Computed values

MACE-MPA-0 (machine-learned potential) gives Ca2RuSnO6 in P4/mmm, tetragonal a volume of 12.9 Å³/atom.
EAM (force field) gives TaAl5 in R-3c, rhombohedral (uniaxially strained by +2.25% along [0001]) (remark: doubtful: it relaxed to a cell whose proportions differ from the given one's by over 8%) a volume of 17.0 Å³/atom.
SevenNet-0 (machine-learned potential) gives AsNbO4 in Cmmm, orthorhombic a volume of 12.4 Å³/atom.
GFN1-xTB (tight binding) gives ordered W0.75Mo0.25S1.25Se0.75 in Pm, monoclinic (at a pressure of 2 GPa) a volume of 17.2 Å³/atom.
rev-vdW-DF2 predicts that tetraindium triselenide in R-3m, rhombohedral has a volume of 26.6 Å³/atom.
r2SCAN+SOC gives zincblende gallium(III) antimonide a volume of 28.8 Å³/atom.
GGA-PBEsol gives GaAl in Pm-3m a volume of 17.4 Å³/atom.
r²SCAN predicts that NbAl2 in P6/mmm, hexagonal has a volume of 16.2 Å³/atom.
GGA-PBEsol predicts that HfNbN2 in C2/m, monoclinic (C2/m ordering) has a volume of 11.0 Å³/atom.
GGA-PBEsol predicts that HfZr2NbSe8 in R3m, rhombohedral (at a pressure of 4 GPa) has a volume of 19.7 Å³/atom.
GGA-PBEsol predicts that Ta2W3Ge2Si8 in Fmm2, orthorhombic (under biaxial strain of +3% in the (001) plane) has a volume of 14.8 Å³/atom.
MACE-MPA-0 (machine-learned potential) gives BaCuTiO4 in I4mm, tetragonal (at a pressure of 6 GPa) a volume of 12.6 Å³/atom.
LDA gives Ba2InSbSe5 in Cmc21, orthorhombic (under biaxial strain of +3% in the (001) plane) a volume of 29.4 Å³/atom. In experiments on unstrained Ba2InSbSe5 (Cmc21), the volume is 29.56 Å³/atom (153 K, diffraction).
rVV10 gives WPtS2Se2 in C2/m a volume of 21.3 Å³/atom.
GGA-PBEsol predicts that Ba2CaFeO4 in Pmmm, orthorhombic has a volume of 16.8 Å³/atom.
PET-OMAD-S (machine-learned potential) predicts that hexagonal tungsten silicide (under biaxial strain of +2.25% in the (10-10) plane) has a volume of 13.8 Å³/atom. In experiments on unstrained WSi2 (I4/mmm), the volume is 13.48 Å³/atom (diffraction).